Simulation summary

NaCl-type strontium telluride; GW (G0W0 from PBE); computed VBM–CBM gap: 2.8 eV [lab value: smallest direct gap = 3.6 eV (optical spectroscopy)]
OsTeSe [Pmn21]; GGA-PBEsol; θD from elastic constants: 343.8 K
monoclinic Al₅GaSb₆ [Pm]; GGA-PBEsol; mean bond length between the Sb site and its 4 nearest neighbours: 2.667 Å
monoclinic ordered NbAs₀.₂₅P₀.₇₅ [C2]; GGA-PBE (remark: doubtful); DOS near EF (about ±0.2 eV): 0.133 states/eV per atom